Simulation summary

CoPd3Ni3 (R3m), (11-20) surface, 3.9 Å film / DFT (PBEsol) / calculated VBM–CBM gap: 0.00 eV
La-Pt-Al compound LaPtAl (Pnma, #62), (001)-oriented surface, 15.6-Å-thick slab / HSE06 hybrid DFT / calculated VBM–CBM gap: 0.00 eV
hafnium germanide (Hf2Ge) (I4/mcm, #140) / HSE03 / calculated VBM–CBM gap: 0.00 eV; vs expt.: band gap = 0 eV (metallic, no gap)
Mg3MnO4 (I4/mmm), (100) surface, 8.5 Å film / HSE12 (remark: not the ground state) / calculated VBM–CBM gap: 2.39 eV
V-Mo-Ru compound VMoRu6 (Amm2, #38) / DFT (PBEsol) / calculated VBM–CBM gap: 0.00 eV
scandium indium nitride (ScIn4N5) (I4/m, #87), (100)-oriented surface, 10.9-Å-thick slab / HSE06 hybrid DFT / calculated VBM–CBM gap: 0.58 eV
AlGa3As3Sb (Cm, #8) / HSE06 hybrid DFT / calculated VBM–CBM gap: 0.76 eV
Zr2NiAsP (P63/mmc) / BEEF-vdW / calculated VBM–CBM gap: 0.00 eV
scandium rhodium cobalt germanide (Sc3RhCo2Ge3) (Amm2, #38), (010)-oriented surface, 22.1-Å-thick slab / HISS / calculated VBM–CBM gap: 0.00 eV
AuIn8 (I4/mmm), (101) surface, 8.2 Å film / HISS / calculated VBM–CBM gap: 0.00 eV
Sr-Ca-Mg compound Sr2Ca2Mg (I4/mmm, #139), (110)-oriented surface, 11.7-Å-thick slab / HSE06 hybrid DFT / calculated VBM–CBM gap: 0.00 eV
Fe2Al, (0001) film, about 10 Å thick ({111} on the underlying cubic axes), with Co for the outermost Fe / DFT (PBEsol) / calculated VBM–CBM gap: 0.00 eV
In5P4Sb, (010) film, about 11 Å thick ({110} on the underlying cubic axes) / HSE06 hybrid DFT / calculated VBM–CBM gap: 1.01 eV
BiSbV2O8 (Pnc2) / DFT (PBEsol) / calculated VBM–CBM gap: 1.93 eV
molybdenum ruthenium germanide (MoRuGe), slab cut parallel to the (11-20) plane, around 8 Å in thickness, indices relative to the ordered structure's axes, outermost Ru exchanged for Pd / HSE06 hybrid DFT / calculated VBM–CBM gap: 0.00 eV
Pd-In compound Pd8In (I4/mmm, #139), (110)-oriented surface, 11.8-Å-thick slab / r2SCAN meta-GGA / calculated VBM–CBM gap: 0.00 eV
Ti-Ni-Al compound Ti5Ni6Al (Immm, #71) / vdW-DF2 / calculated VBM–CBM gap: 0.00 eV
Sc-Ir-Co-Sn compound ScIrCoSn (F-43m, #216) / PBEsol+DMFT / calculated VBM–CBM gap: 0.00 eV
zirconium titanium oxide (ZrTiO4) (I4_1md, #109), (110)-oriented surface, 4.7-Å-thick slab / HSEsol / calculated VBM–CBM gap: 5.44 eV; vs expt.: bulk ZrTiO4 (alloy, Pbcn): band gap = 3.65 eV (diffuse reflectance at room temperature)
W2Mo3S6Se4 (Cm, #8), two-dimensional structure, 2-layer slab / HSE06+D3(BJ) / calculated VBM–CBM gap: 1.71 eV
rutile TiO2 / SCAN / calculated VBM–CBM gap: 2.21 eV; vs expt.: band gap = 3.0 eV (rutile, bulk)
platinum telluride (PtTe5), slab cut parallel to the (100) plane, about 10 Å thick, with selenium in place of the outermost tellurium / HSE06 hybrid DFT / calculated VBM–CBM gap: 0.00 eV
Mn-Pd-Au compound Mn2Pd3Au6 (C2/m, #12) / PBEsol+DMFT / calculated VBM–CBM gap: 0.00 eV
tin zirconium selenide (Sn2Zr3Se8) (C2/m, #12) / HISS / calculated VBM–CBM gap: 1.39 eV
CsAgTeCl6(11-20) slab (P312, #149), 10.4-Å-thick slab / HSE06 hybrid DFT / calculated VBM–CBM gap: 2.86 eV
scandium hafnium germanide (ScHfGe4) (Amm2, #38), (110)-oriented surface, 8.0-Å-thick slab / HSE06 hybrid DFT / calculated VBM–CBM gap: 0.00 eV
Cd4FeOTe3Se (P1, #1) / PBEsol+DMFT / calculated VBM–CBM gap: 0.00 eV
rubidium ruthenium iodide (Rb2RuI6) (Fm-3m, #225) / HSE06 hybrid DFT (remark: doubtful: the run may have ended in a false, metastable or unconverged electronic or spin state) / calculated VBM–CBM gap: 0.78 eV
GaAlSbAs (Cm) / evGW0@PBEsol / calculated VBM–CBM gap: 0.93 eV
hafnium titanium nitride (Hf3TiN) (Pm-3m, #221) / r2SCAN+D3(BJ) / calculated VBM–CBM gap: 0.00 eV
V5Mo7 (C2/m) / HSE12s / calculated VBM–CBM gap: 0.00 eV
V4WRu, (110) film, about 8 Å thick, with Os for the outermost Ru / HSE12 / calculated VBM–CBM gap: 0.00 eV